1. antifluorite magnesium plumbide: SCAN enthalpy of formation -0.2 eV per atom [measured: formation enthalpy = -52.72 kJ/mol (antifluorite, 300 K)]
2. orthorhombic beryllium silicon nitride: r2SCAN+D3 theoretical smallest direct gap 5.95 eV
3. olivine-type lithium nickel phosphate: vdW-DF2 (remark: without LO-TO splitting) highest phonon wavenumber at q = 0 (without LO–TO splitting) 1027 cm^-1
4. B1 silver monofluoride: DFT-LDA lattice parameter a 4.790 Å [measured: a = 4.93 Å (NaCl type)]
5. rhombohedral S (R-3): rVV10 mean atomic volume 23 Å³ per atom [measured: volume = 24.10 Å³/atom (diffraction)]
6. defect chalcopyrite mercury thiogallate (I-4, #82): BEEF-vdW theoretical smallest direct gap 1.59 eV [measured: smallest direct gap = 2.85 eV (single crystal, 300 K, approximate, onset of direct transitions, Schottky barrier photosensitivity spectrum)]
7. tetragonal LiBa<sub>4</sub>Ga<sub>5</sub>Se<sub>12</sub> (P-42<sub>1</sub>c, #114), using the r2SCAN-rVV10 relaxed structure: CAM-B3LYP theoretical band gap 5.6 eV
8. tetragonal CeCu2Si2 (No. 139): AM05 mean atomic volume 16 Å³ per atom [measured: volume = 16.59 Å³/atom (198 K, diffraction)]